Task: estimate the r2SCAN+rVV10 result for LiGe2(AsO4)3 (space group #167).
Answer: computed bandgap energy 3.06 eV

Q: What does GW (G0W0 from r2SCAN) give for CaAl2O4 (space group #227)?
A: The computed bandgap energy is 7.15 eV.

In experiments on Na2PdC2 (P-3m1), the smallest direct gap is 2.09 eV (powder, diffuse reflectance).
Task: estimate the HSE06 hybrid DFT result for Na2PdC2 (space group #164).
Answer: computed bandgap energy 1.46 eV

Q: What does r2SCAN meta-GGA give for Ca3MoO6 (space group R-3)?
A: The computed bandgap energy is 2.98 eV.